Simulation summary

We ran r2SCANh on PbZn16Ti7O32 [C2/m] and found that its calculated band gap is 2.93 eV. We ran HSE on Sr2Mg(BO3)2 [C2/m] and found that its calculated band gap is 6.59 eV. As measured, it has an optical gap of 7.21 eV (single crystal, UV cut-off edge in transmission). We ran HSE on InCrCl6 [C2] and found that its calculated band gap is 4.24 eV. We ran HSE on PrSbO4 [P21/c] (remark: 4f levels left out) and found that its calculated band gap is 4.10 eV. We ran HSE on Cd3Se2S [Cc] and found that its calculated band gap is 1.64 eV. When Mg16Co15InGe16 [I-42m] is calculated with r²SCAN, the calculated band gap is 0.00 eV. We ran an optimally tuned hybrid with spin-orbit coupling on BWO (Bi2WO6) [Aea2] and found that its calculated band gap is 3.49 eV. When Ag2CdSiSe2S2 [Pc] is calculated with HSE, the calculated band gap is 2.12 eV. We ran r2SCAN+rVV10 on Halon 1301 (CBrF3) [P21/c] and found that its calculated band gap is 5.38 eV. When magnesium scandium sulfide (MgSc2S4) [Fd-3m] is calculated with an optimally tuned hybrid, the calculated band gap is 3.26 eV. In experiments on it, the band gap is 3.0 eV (powder, 300 K, optical). When Y4In3(BAs2O8)(AsO4)6 [I-42m] is calculated with B3LYP, the calculated band gap is 4.46 eV. We ran r²SCAN on Nd2Ti2O7 [Fd-3m] (remark: 4f levels left out) and found that its calculated band gap is 3.29 eV.